1. Ba2HgS3 in Pnma: HSE06 computed bandgap 2.4 eV
2. hexagonal Li2O2 in P63/mmc: r2SCAN volume per atom 8 Å³ per atom; vs experiment: volume = 8.47 Å³/atom (diffraction)
3. Ca2ZnN2 in I4/mmm: r2SCAN with the gap of HSE06, with independent particles highest principal refractive index n_max (1550 nm) 2.72
4. Pb3CdNb2O9 in Cm: HSE06, on the structure from r2SCAN, of the electrons alone, at long wavelengths Δn (HSE06) 0.111, HSE06 refractive index 2.274
5. CaIr2P2 in P3221: PBEsol, with HSE06's band energies (remark: not converged) hole mobility perpendicular to the c axis in a tetragonal, trigonal or hexagonal crystal 43 cm2/V·s, ambipolar charge-carrier mobility (μ_amb) 55 cm2/V·s
6. delafossite LaCuO2 in R-3m: DD-r2SCANH with spin-orbit coupling computed bandgap 4.5 eV
7. Ba4FeIrO8 in Cmmm: r2SCAN mass per unit volume 7.05 g cm⁻³, energy above the convex hull of competing phases -24 meV per atom, cohesive energy 5.36 eV per atom
8. Mg2HgTe3 in Imm2, temperature: 300, mass of: Hg, mass: 112.4: Boltzmann equation in r2SCAN+rVV10, with Hg's mass set to 112.4 average lattice thermal conductivity at room temperature (BTE, r2SCAN) with the atomic mass of one element changed 2.20 W/(m·K), phonon thermal conductivity κ_ph in the highest-κ direction at room temperature, from the Boltzmann equation with r2SCAN and a modified mass for one element 2.68 W/(m·K), lowest directional κ_L at room temperature (r2SCAN, phonon BTE, mass of one element altered) 1.94 W/(m·K), lattice thermal conductivity anisotropy κ_max/κ_min at room temperature with one element's mass changed (BTE, r2SCAN) 1.38, direction-averaged κ_L at room temperature without isotope scattering (r2SCAN phonon BTE, modified atomic mass for one element) 2.22 W/(m·K), mean relative phonon linewidth at room temperature (BTE, r2SCAN, one element's mass changed) 2.68 %